Simulation summary

formula & symmetry & case & theory & remark & result & expt. \\
\hline
CoPd$_2$NiGe$_4$ & Pm & biaxial ε$_∥$ = +1%, (001) plane & PBEsol & - & mean density of states in a window of roughly ±0.2 eV centred on E$_F$ 0.333 states/eV per atom; strain energy E$_s$ 1.861 meV/atom; mean in-plane stress (negative in compression) 2.112 GPa & - \\
LiAgCl$_2$ & R$\bar{3}$m & [1$\bar{1}$00] axis strained uniaxially by +0.8% & SevenNet-l3i5 (machine-learned potential) & - & strain energy E$_s$ 0.114 meV/atom; uniaxial stress σ (positive in tension) 0.229 GPa & - \\
Heusler Ni$_2$MnSn & - & - & AM05 & - & net magnetic moment μ 1.00 μ_B/atom & saturation moment per atom = 0.995 μB (L2_1 Heusler) \\
ordered Sc$_{0.5}$Al$_{0.5}$N & Cm & - & PBEsol & - & heat of formation -1.61 eV atom⁻¹ & - \\
SiO$_2$ & P6$_2$22 & - & LDA & - & calculated minimum direct energy gap 5.631 eV & SiO2 (P42/mnm): optical gap = 8.75 eV (single crystal, 290 K, optical absorption threshold) \\
Sn2SSe & - & sheet & PET-MAD-S 1.6 (machine-learned potential) & doubtful: it relaxed to a cell whose proportions differ from the given one's by over 8% & average in-plane Young's modulus of the sheet 20.21 N/m & - \\
Al$_3$B$_3$As$_4$P$_2$ & Amm2 & - & PBE+D3(BJ) & doubtful: the result may have an error that comes from the set-up or the analysis & average first-shell bond length around the As site 2.108 Å & - \\
Co$_2$Cu & P4/mmm & - & PBE & - & mean atomic volume 13.7 Å3/atom & - \\
MgCd2ZnS4 & P3m1 & on the lattice of MgCd2ZnSe4 & PBEsol & doubtful & ⟨ε$_∞$⟩ 5.764; directionally averaged long-wavelength refractive index 2.401 & - \\
MgCdHg$_2$S$_4$ & Pmm2 & - & r²SCAN & - & mean atomic volume 25.0 Å3/atom & - \\
Sr4Fe2O7 & Cmce & - & PBE+U & - & maximum site-projected spin moment 4.140 Bohr magnetons & - \\
Mo4S3Te5 & Cm & -3.6% uniaxial strain along [010], other dimensions held & r2SCAN+rVV10 & - & ⟨d$_{NN}$⟩ 2.524 Å; min. Te–1NN distance 2.684 Å; longest Te–X distance (X = first-shell neighbor) 2.738 Å & - \\
tetragonal SrSnO$_3$ & I4/mcm & - & PBE & - & ρ 6.159 g cm⁻³; ⟨d$_{NN}$⟩ 2.186 Å; unit-cell parameter a 5.735 Å; average distance from the Sn site to its 6 nearest neighbors 2.082 Å & SrSnO3 (orthorhombic, Pnma): density = 6.56 g/cm³ (powder, X-ray density) \\
HfSi & Cmcm & - & AM05 & - & calculated band gap 0.00 eV & - \\
SnMgO$_2$ & - & isolated sheet & PBE+D3 & doubtful & electron affinity (EA) 0.79 eV & - \\
Ni$_4$Cd$_3$Si$_3$ & Pm & - & LDA & - & heat of formation -0.24 eV atom⁻¹ & - \\
Zn2SSe & P3m1 & - & PBEsol & without LO-TO splitting & top zone-centre optical mode 302 1/cm & - \\
Sn3C2Ge & P3m1 & - & PBE+SOC & - & heat of formation 0.74 eV atom⁻¹ & - \\
BaAgBi & P6$_3$/mmc & under 1 GPa pressure & mBJ & doubtful: the gap is so narrow that the bands may be crossed or inverted & calculated minimum direct energy gap 0.038 eV & - \\
LaSc & P4/mmm & -1% biaxial strain in the (001) plane & LDA & - & mean atomic volume 27.1 Å3/atom & - \\
Cd$_2$InVO$_6$ & C2/m & - & PBEsol & - & min. In–1NN distance 2.137 Å; longest In–X distance (X = first-shell neighbor) 2.200 Å & - \\
beta-Si$_3$N$_4$ & P6$_3$/m & [0001] axis strained uniaxially by +2% & LDA & - & calculated band gap 3.77 eV & unstrained Si3N4 (amorphous): band gap = 5.0 eV (stoichiometric) \\
SrTiO3 & P4/mbm & -1.6% biaxial strain in the (110) plane & rigid-ion Morse (force field) & - & mean atomic volume 11.9 Å3/atom & unstrained SrTiO3 (Pm-3m): volume = 11.85 Å³/atom (diffraction) \\
Ag$_2$Cu$_7$Sn$_3$ & P3m1 & - & MACE-MPA-0 (machine-learned potential) & - & mean atomic volume 15.7 Å3/atom & - \\
InSn & P6$_3$/mmc & - & r²SCAN & doubtful & mean density of states in a window of roughly ±0.2 eV centred on E$_F$ 0.542 states/eV per atom; avg. Fermi velocity v$_F$ 11.04 10⁵ m/s & - \\
ScSi$_3$ & Pm$\bar{3}$m & - & PBE & - & calculated band gap 0.00 eV & - \\
ordered VSe$_{1.5}$Te$_{0.5}$ & P3m1 & - & PBE+D3(BJ) & - & heat of formation -0.58 eV atom⁻¹ & - \\
Hf$_3$Se$_5$Te & - & isolated sheet, ε$_{biax}$ = -2.4% in plane & PBE & - & E$_{vac}$ − E$_F$ 4.93 eV & - \\
PbSi$_5$Ge$_6$ & Cm & - & AM05 & - & mean density of states in a window of roughly ±0.4 eV centred on E$_F$ 0.072 states/eV per atom & - \\
Fe2Co2PtNi7 & Pmm2 & +4.5% biaxial strain in the (001) plane, other dimensions held & PET-OMat-S (machine-learned potential) & - & strain energy E$_s$ 54.37 meV/atom; mean in-plane stress (negative in compression) 15.39 GPa & - \\
GeSb2S2Te2 & R3m & - & LDA (VWN) & doubtful: the gap is so narrow that the bands may be crossed or inverted & calculated band gap 0.09 eV & - \\
Sr$_2$ScTaO$_6$ & Amm2 & - & PBE & doubtful: it includes the strain energy of another functional's geometry & heat of formation -3.11 eV atom⁻¹ & - \\